r²SCAN+rVV10 predicts that a random substitutional alloy of CuAl₀.₇₅Ga₀.₂₅Te₂ (No. 122) has a volume per atom of 27.0 Å³/atom.
r2SCAN meta-GGA predicts that Ti6Al2N (P-3m1) has a volume per atom of 15.1 Å³/atom.
r2SCAN meta-GGA gives a random alloy of CaRu0.75Rh0.25O3 (Pnma) a volume per atom of 11.3 Å³/atom.
r2SCAN meta-GGA gives a random alloy of Zn0.75Pt0.25O (P63mc) (remark: The cell didn't keep the structure that is given, since its atoms moved up to 1.2 Å from their sites, so its values are those of a distorted form) a volume per atom of 12.2 Å³/atom.
r²SCAN+rVV10 gives monoclinic ZnCs₂At₄ (No. 11) a volume per atom of 48.2 Å³/atom.
r2SCAN meta-GGA predicts that ReSi (P213) has a volume per atom of 13.6 Å³/atom. Experimentally, it has a volume of 13.61 Å³/atom (diffraction).
r2SCAN meta-GGA predicts that rhombohedral Mo₃N₂ (No. 166) has a volume per atom of 11.2 Å³/atom.
r²SCAN+rVV10 gives orthorhombic InYBa₂Te₅ (No. 36) a volume per atom of 36.2 Å³/atom. Measurements on InYBa2Te5 (Cmc21) find a volume of 35.49 Å³/atom (153 K, diffraction).